BP [P63/mmc] | GGA-PBE | atomic volume 19.9 Å^3/atom [observed: BP (F-43m): volume = 11.68 Å³/atom (diffraction)]
ScSbSe2S [Pnma] | r2SCAN+rVV10 | atomic volume 25.2 Å^3/atom
BeMoB [I4_1md] | r²SCAN | atomic volume 9.3 Å^3/atom
OsTeS [P2_13] | GGA-PBE | atomic volume 18.7 Å^3/atom
Mg2CdSb2 [P-4m2] | r2SCANh | atomic volume 29.2 Å^3/atom
IrW2B2 [Cmmm] | r²SCAN | atomic volume 11.3 Å^3/atom
CrMnF5 [C2/c] | r2SCAN+U | atomic volume 12.9 Å^3/atom [observed: volume = 12.86 Å³/atom (diffraction)]
S2O3Cl4 [P1] | rev-vdW-DF2 | atomic volume 22.0 Å^3/atom
Eu3Li4Sb4 [Immm] | r2SCAN+rVV10 | atomic volume 24.3 Å^3/atom
VMnBiO5 [P-1] | GGA-PBEsol | atomic volume 13.7 Å^3/atom
V2LiO5 [Pm] | r²SCAN | atomic volume 11.1 Å^3/atom [observed: V2LiO5 (Cmcm): volume = 12.53 Å³/atom (diffraction)]
CuSr2O2Br [R-3m] | r2SCAN+rVV10 | atomic volume 21.9 Å^3/atom [observed: volume = 22.21 Å³/atom (diffraction)]